GW (G0W0@LDA) predicts that zinc blende indium phosphide (biaxially strained by -2% in the (001) plane) has a calculated band gap of 1.0 eV. Experimentally, unstrained InP (F-43m) has a band gap of 1.35 eV (300 K).
BLYP gives Pd6Ge2Si (#174) (biaxially strained by +0.5% in the (0001) plane) a calculated band gap of 0.0 eV.
GW (G0W0@PBE) gives CdZnGe2O6 (#146) a calculated band gap of 3.6 eV.
HSE06@PBE predicts that Ga2AlSb3 (#6) (+1% axial strain in the [001] direction) has a calculated band gap of 0.9 eV.
DFT (LDA) predicts that Si2SbAsTe5 (#156) (ordering with P3m1 symmetry, 30% of pairs unlike) has a calculated band gap of 0.0 eV.
PBEsol+D3 predicts that In8P3As5 (Pm) (-2% biaxial strain in the (001) plane) (remark: doubtful: the gap is so narrow that the bands may be crossed or inverted) has a calculated band gap of 0.0 eV.
WC gives BaSrZr2O6 (#121) a calculated band gap of 3.5 eV.
PBE0 gives Li2Cu2NCl (#71) (biaxially strained by +0.5% in the (010) plane) a calculated band gap of 3.4 eV.
GLLB-SC gives InGaO3 (#155) (biaxially strained by +1.2% in the (0001) plane) a calculated band gap of 3.0 eV. When unstrained InGaO3 (β-Ga2O3 type, C2/m) is measured, the band gap is 3.3 eV (approximate).
GW (G0W0@PBE) predicts that rutile ZnF2 (P42/mnm) (+1.6% uniaxial strain along [100]) has a calculated band gap of 6.8 eV. As measured, unstrained ZnF2 (P42/mnm) has a band gap of 7.0 eV.
GLLB-SC predicts that Ga3AlSb4 (#38) (P = 1.5 GPa) has a calculated band gap of 0.7 eV.
DFT-r2SCAN gives Ti2InC (P63/mmc) (+2.25% uniaxial strain along [11-20]) a calculated band gap of 0.0 eV. As measured, unstrained Ti2InC (P63/mmc) has a band gap of 0 eV (a metal, no gap).
DFT-PBEsol predicts that TaSbO5 (P2/m) has a calculated band gap of 0.8 eV.
DFT-r2SCAN gives TaNbP2 (#25) (-1.5% biaxial strain in (010), no Poisson relaxation) a calculated band gap of 0.0 eV.
HSE06@PBE predicts that Sr2OI2 (Cmmm) has a calculated band gap of 3.4 eV.
HSE06@PBE gives antimony selenide (#62) (-1.5% axial strain in the [001] direction) a calculated band gap of 1.1 eV. Experimentally, unstrained Sb2Se3 (orthorhombic, Pnma) has a band gap of 1.2 eV (0 K, approximate).
DFT-PBEsol gives CoAgInSb (#31) (constrained to the CoAgAlSb lattice) a calculated band gap of 0.0 eV.
HSE06@PBE predicts that GeSi3O8 (#71) (biaxially strained by +3% in the (010) plane) has a calculated band gap of 4.9 eV.
GW (G0W0@PBE) gives SnPtS4 (#10) (biaxially strained by +1% in the (100) plane) a calculated band gap of 1.4 eV.
DFT-HSE06 gives tungsten diselenide (#194) (constrained to the WS2 lattice) a calculated band gap of 1.1 eV. Measurements on WSe2 (P63/mmc) find a band gap of 1.2 eV (n-type).
DFT-HSE06 gives a 2D slab of ScSnSbS4 a calculated band gap of 1.2 eV.
HSE06@PBE gives rubidium aluminate (#227) (biaxially strained by +1.6% in the (001) plane) a calculated band gap of 5.0 eV.
DFT-r2SCAN gives Ge2SSe3 (#5) a calculated band gap of 2.1 eV.
TASK gives cubic cesium tin bromide (#221) a calculated band gap of 1.3 eV.
GW (G0W0@PBE) predicts that NaTlO (P63mc) has a calculated band gap of 1.6 eV.
rVV10 gives Pb2Ti2Te5 (#164) a calculated band gap of 0.0 eV.
HSE03 gives baddeleyite titanium dioxide (-1.5% biaxial strain in (010), no Poisson relaxation) a calculated band gap of 3.3 eV. In the lab, unstrained TiO2 (phase not stated) shows a band gap of 3.2 eV (bulk).
HSE06@PBE gives Ga3P2N (#9) (ε = +3% along [100], all other strain components zero) a calculated band gap of 1.7 eV.
SCAN gives a sheet of NiO2 (+3% biaxial strain in its plane) a calculated band gap of 1.8 eV.
DFT (LDA) predicts that Zn2PCl (#156) (biaxially strained by -1.2% in the (0001) plane) has a calculated band gap of 0.0 eV.
HSE06@PBE predicts that MgZn2O3 (#8) has a calculated band gap of 3.1 eV. In the lab, MgZn2O3 (alloy, P63mc) shows a band gap of 3.99 eV (film, optical transmission).
DFT-PBEsol gives Ge2Bi2STe4 (#8) a calculated band gap of 0.2 eV.